Calculated properties

Task: estimate the DFT (r2SCAN) result for CsKNaI3 [C2/m].
Answer: V/N 45.0 Å3/atom

Task: estimate the HISS result for the (10-10) facet of rhombohedral RhPt2Zn [R-3m] (d_slab = 7.9 Å) (remark: doubtful).
Answer: spin polarization near the Fermi level -21.31 %

Task: estimate the hybrid DFT (HSE06) result for the (001) surface of Pb4S3Se [Pmmn] (16.8 Å film).
Answer: CBM depth below vacuum 3.46 eV

Task: estimate the PBEsol+D3(BJ) result for monoclinic Ga6Te5Se [Cm].
Answer: electron band mass 0.21 m_e

Q: What does DFT (r2SCAN) give for Pb replacing P (site 1 of 4) in triclinic CrSi4P4 [P1] (1 of 16 replaced)?
A: The density of states within about 0.4 eV of the Fermi energy is 0.182 states/eV per atom, the net spin magnetization integrated over the cell is 9 μB and the highest spin moment of any atom is 2.510 μB.

Q: What does DFT (LDA) give for S replacing O (site 1 of 2) in orthorhombic Na5InO4 [Pmmn] (1 of 16 replaced) (remark: doubtful: it includes the strain energy of another functional's geometry)?
A: The substitution energy E_sub is 1.73 eV.

Task: estimate the DFT (r2SCAN) result for tetragonal UCu2Si2 [I4/mmm].
Answer: density of states within about 0.4 eV of the Fermi energy 0.606 states/eV per atom, spin polarization near the Fermi level 64.37 % and highest spin moment of any atom 2.330 μB
In experiments on it, the ordered moment is 2 μB (for U, neutron powder diffraction).

Task: estimate the hybrid DFT (HSE06) result for As replacing N in rhombohedral cadmium cyanamide [R-3m] (1 of 16 replaced).
Answer: computed largest eigenvalue gap in the neighborhood of the Fermi level 2.777 eV and computed highest occupied to lowest unoccupied eigenvalue gap 2.777 eV

Q: What does r²SCAN+D3(BJ) give for a neutral vacant Sr site in rhombohedral BaSrBiAt [R3m] (28-atom supercell, elemental reference states)?
A: The E_form is 3.90 eV.

Q: What does DFT (r2SCAN) give for Sb replacing Pb in scrutinyite (lead(IV) oxide) (1 of 8 replaced) (remark: doubtful)?
A: The substitution energy E_sub is -2.62 eV.

Q: What does HSE06+D3 give for triclinic VNICl3 [P-1]?
A: The computed band gap E_g is 2.41 eV.

Q: What does rVV10 give for an isolated sheet of trigonal antimony tritelluride [P-3m1] (3-layer)?
A: The CBM depth below vacuum is 4.58 eV.

Task: estimate the hybrid DFT (HSE06) result for the (10-10) facet of hexagonal MgScGa [P63/mmc] (d_slab = 4.1 Å).
Answer: computed band gap E_g 0.00 eV

Q: What does DFT (r2SCAN) give for trigonal Ir2HgO6 [P-31m]?
A: The density of states within about 0.4 eV of the Fermi energy is 0.589 states/eV per atom, the spin polarization near the Fermi level is -6.22 % and the highest spin moment of any atom is 0.600 μB.

Task: estimate the DFT (r2SCAN) result for Cd replacing Al (12-fold site) in tetragonal CoAg2Al2 [I4mm] (1 of 10 replaced).
Answer: density of states within about 0.4 eV of the Fermi energy 0.377 states/eV per atom, spin polarization near the Fermi level -20.92 % and highest spin moment of any atom 1.232 μB

Q: What does hybrid DFT (HSE06) give for Ti replacing Si in tetragonal iron disilicide [P4/mmm] (1 of 16 replaced)?
A: The substitution energy E_sub is 0.25 eV.